Simulation summary

hybrid DFT (HSE06) gives C-site Si (Si(C)) in trigonal V4In2CN [P-3m1] (on 1 of 4 sublattice sites) a substitution energy E_sub of 2.39 eV.
HSE06+D3 predicts that orthorhombic In3GaSe3S [Pmc2_1] has a computed lowest direct bandgap of 1.465 eV.
DFT (r2SCAN) gives a film with its surfaces parallel to the (010) planes of Pd6Cu5Ge (roughly 13 angstroms thick, using the ordered phase's crystallographic axes, outermost copper atoms replaced by platinum) a computed energy gap of 0.00 eV.
Stillinger-Weber (force field) gives orthorhombic CdHg2SSeTe [Imm2] an enthalpy of mixing ΔH_mix from the Imm2 end members Cd3SSeTe and Hg3SSeTe of -17.5 meV atom⁻¹.
DFT (r2SCAN) gives F-site Cl (ClF) in scheelite-type LiBiF4 (on 1 of 16 sublattice sites) a substitution energy E_sub of 2.50 eV.
DFT (r2SCAN) gives a neutral La vacancy (VLa) (site 1 of 3) in tetragonal La7Bi2SbN2 [I4/mmm] (24 atoms per supercell) a density of states within about 0.4 eV of the Fermi energy of 0.727 states/eV per atom.
LAK predicts that orthorhombic GeCu2O4 [Fddd] (remark: not the ground state) has a largest on-site spin moment of 0.696 Bohr magnetons. Measurements on GeCu2O4 (I41/amd) find an ordered moment of 0.89 μB (for Cu, 2 K, neutron powder diffraction).
HSE12 gives a free-standing 2D crystal of CdAt2 a computed widest band gap in the vicinity of the Fermi level of 3.103 eV and a computed E_LUMO − E_HOMO of 3.103 eV.
DFT (PBEsol) gives the rhombohedral Fe2Co2Ni(11-20) surface [R3m] (film thickness 7.4 Å) a magnetization M of 1.87 μB per atom.
v2-sregTM gives hexagonal Nb2Co3Ge [P6_3/mmc] a density of states within about 0.4 eV of the Fermi energy of 1.159 states/eV per atom.
hybrid DFT (HSE06) predicts that tetragonal Fe2IrAl3 [P4/mmm] has a computed energy gap of 0.00 eV.
hybrid DFT (HSE06) predicts that triclinic PdAg2GaF6 [P-1] (remark: doubtful: it includes the strain energy of another functional's geometry) has an E_f of -1.65 eV per atom.
r²SCAN+D3(BJ)-ATM predicts that Pt substituting for Ag in AgC4N3 [Ima2] (1 in 6) has a substitution energy E_sub of 1.16 eV.
hybrid DFT (HSE06) predicts that orthorhombic ZrCuGa [Pnma] (remark: doubtful: it includes the strain energy of another functional's geometry) has an E_f of -0.49 eV per atom.
HSE03 predicts that N-site P (PN) in tetragonal FeCo2InN [P4/mmm] (on 1 of 6 sublattice sites) has a M_tot per cell of 26.68 Bohr magnetons and a largest on-site spin moment of 2.527 Bohr magnetons.
DFT (r2SCAN) predicts that MgZr6Sn [P-6m2] has a density of states within about 0.4 eV of the Fermi energy of 0.851 states/eV per atom.
hybrid DFT (HSE06) gives Rh-site Pd (PdRh) in tetragonal RhPt2 [I4/mmm] (on 1 of 9 sublattice sites) a density of states within about 0.4 eV of the Fermi energy of 1.143 states/eV per atom.
optB88-vdW gives Al-site Au (AuAl) (next to 6 Al and 8 Ru) in tetragonal Ru2Al3 [I4/mmm] (on 1 of 15 sublattice sites) (remark: doubtful: it includes the strain energy of another functional's geometry) a substitution energy E_sub of 2.27 eV.
PET-OMat-S (machine-learned potential) gives tetragonal VGeSb [P4/nmm] an E_f of -0.16 eV per atom.
DFT (PBEsol) gives Zn-site Cu (CuZn) in tetragonal ZnAl [P4/mmm] (on 1 of 16 sublattice sites) a density of states within about 0.4 eV of the Fermi energy of 0.312 states/eV per atom.
DFT (PBEsol) predicts that W-site Ta (TaW) (site 1 of 2) in hexagonal W2Ru3Ir3 [P-6m2] (on 1 of 6 sublattice sites) has a density of states within about 0.4 eV of the Fermi energy of 0.650 states/eV per atom.
DFT (r2SCAN) gives Pd-site Cd (CdPd) (next to 2 Al, 7 Pd and 4 Sc) in orthorhombic Sc2Pd5Al [Pbam] (on 1 of 20 sublattice sites) a substitution energy E_sub of 1.99 eV.
DFT (r2SCAN) gives the monoclinic BaRuCoO5(010) surface [C2/c] (film thickness 9.3 Å) (remark: doubtful) a magnetization M of 0.19 μB per atom.
DFT (r2SCAN) predicts that tetragonal TaCuGa2 [P4/mmm] has a unit cell dimension a of 3.925 angstrom and a c lattice constant of 3.779 angstrom.
PBEsol+DMFT predicts that rhombohedral Cr2Rh2C [R-3m] has a computed energy gap of 0.00 eV.
MACE-MPA-0 (machine-learned potential) predicts that the trigonal Sc3Pd2Cu(10-10) surface [P-3m1] (film thickness 4.0 Å) has a γ_surf of 1.27 J m-2.
PET-OMat-S (machine-learned potential) predicts that monoclinic Ca3PdNi [P2_1/m] has an E_f of -0.37 eV per atom.
HISS predicts that the (001) surface of Ba4PdAu [C2/c] (12.7 Å film) (remark: doubtful: it includes the strain energy of another functional's geometry) has a γ_surf of 0.31 J m-2.
DFT (r2SCAN) predicts that a (101) film of Ta5W4Zn (about 13 Å thick ({510} on the underlying cubic axes), with Hf for the outermost Ta) has an E_vac − EF of 3.80 eV.
DFT-LDA gives the orthorhombic K2Ag2GeS4(001) surface [Fddd] (film thickness 10.4 Å) an EA of 3.25 eV.
DFT (PBEsol) predicts that monoclinic La4RhIn [C2/c] has a softest optical mode frequency at q = 0 (negative if unstable) of 24.52 cm⁻¹.
optB88-vdW gives the orthorhombic TlPS3(110) surface [Immm] (film thickness 10.2 Å) a valence band maximum below the vacuum level of 5.83 eV.